DFT results

According to rVV10, a two-dimensional crystal of plumboselite (Pb$_3$SeO$_5$) (2 layers) has an ionization potential of 5.48 eV.
According to PBEsol, Ti$_2$SnO$_6$(10$\bar{1}$1) surface [P$\bar{3}$1m] (12.4 Å film) has an ionization potential of 7.37 eV.
According to r²SCAN+D3(BJ)-ATM, Cd$_2$SnGeAs$_4$(1 0 0) surface [I$\bar{4}$2m] (11.8 Å film) has an ionization potential of 5.16 eV.
According to HSE06, the (11-20) surface of SrHOCl [P63mc] (10.3 Å film) has an ionization potential of 7.00 eV.
At the HSE06 level, TbSeO$_3$Cl(0 1 0) surface [Pnma] (3.5 Å film) shows an ionization potential of 7.97 eV.
At the r2SCAN level, GaAl$_3$AsSb$_3$(11$\bar{2}$0) surface [P3m1] (8.5 Å film) shows an ionization potential of 5.32 eV.
At the WC level, BaSI(0 1 0) surface [C2/m] (6.4 Å film) shows an ionization potential of 4.53 eV.
At the HSE06@PBE level, Ca$_2$ZnN$_2$(1 0 0) surface [I4/mmm] (3.6 Å film) shows an ionization potential of 2.69 eV.
According to r²SCAN+D3(BJ)-ATM, KScTi$_2$O$_6$(0 0 1) surface [C2/c] (5.9 Å film) has an ionization potential of 6.09 eV.
At the LDA level, Ga$_4$N$_3$As(0 1 0) surface [Cm] (8.4 Å film) shows an ionization potential of 5.15 eV.
According to rMS-RPBEl, Zn$_2$OS(1 1 0) surface [I$\bar{4}$2d] (3.5 Å film) has an ionization potential of 6.12 eV.
According to PBEsol, Cd$_5$S$_3$SeTe(0 1 0) surface [Imm2] (8.5 Å film) has an ionization potential of 5.33 eV.
According to optB88-vdW, MgAgInSe$_3$(0 1 0) surface [Cm] (4.2 Å film) has an ionization potential of 5.84 eV.
At the PBEsol level, Fr$_2$Na$_3$Br$_5$(0 1 0) surface [C2/m] (9.3 Å film) shows an ionization potential of 5.77 eV.
According to PBEsol, the (0 0 1) facet of SmOF (samarium oxide fluoride) [Pnma] (6.8 Å film) has an ionization potential of 4.64 eV.
At the HISS+SOC level, LiZrRhPb(1 1 0) surface [F$\bar{4}$3m] (13.7 Å film) shows an ionization potential of 3.27 eV.
At the r2SCAN level, the (10$\bar{1}$1) facet of Li$_2$ZrF$_6$ (dilithium hexafluorozirconate) [P$\bar{3}$1m] (9.5 Å film) shows an ionization potential of 10.13 eV.
At the r2SCAN level, Cd$_3$Hg$_2$SeTe$_4$(11$\bar{2}$0) surface [R3m] (6.8 Å film) shows an ionization potential of 5.38 eV.
According to PBEsol, Rb$_2$In$_2$As$_2$O(0 1 0) surface [C2/m] (8.6 Å film) has an ionization potential of 3.97 eV.
At the rVV10 level, a two-dimensional crystal of BSe (boron monoselenide) [Fmm2] (4 layers) shows an ionization potential of 5.31 eV.
At the HSE06 level, a two-dimensional crystal of HfZr$_2$TiS$_8$ shows an ionization potential of 6.92 eV.
At the PBEsol level, the (010) surface of CdSnO3 [P21/m] (6.5 Å film) shows an ionization potential of 6.36 eV.
According to rSCAN, chalcopyrite CGSe(1 1 0) surface (5.9 Å film) has an ionization potential of 5.55 eV.
At the HISS level, La$_2$TaN$_3$O(1 0 0) surface [Immm] (9.9 Å film) shows an ionization potential of 3.64 eV.
According to HSE12, the (101) surface of Zn2SiO4 [I-42m] (8.1 Å film) has an ionization potential of 8.48 eV.
At the PBEsol level, a (001) film of ScAlN2 (about 8 Å thick ({100} on the underlying cubic axes), with In for the outermost Sc) shows an ionization potential of 3.24 eV.
At the LDA level, a sheet of Zr3TiS8 [R-3m] (2 layers) shows an ionization potential of 6.41 eV.
At the r2SCAN level, ST12 germanium(1 0 0) surface (11.9 Å film, hydrogen-capped) shows an ionization potential of 5.08 eV.
Experimentally, SnSe (orthorhombic (GeS-type, Pnma)) has an ionisation energy of 4.92 eV ((100) face, XPS secondary cut-off). At the mBEEF level, the (1 1 0) facet of SnSe (stannous selenide) [I4/mmm] (12.1 Å film) shows an ionization potential of 4.40 eV.
At the HSEsol level, K$_2$SCl$_4$Br$_2$(1 0 1) surface [I4/m] (22.7 Å film) shows an ionization potential of 6.68 eV.
At the sX-LDA level, LiCaGaF$_6$(11$\bar{2}$0) surface [P312] (7.6 Å film) shows an ionization potential of 10.65 eV.
At the PBEsol level, CdGePAs(0 1 0) surface [Cc] (16.5 Å film) shows an ionization potential of 5.13 eV.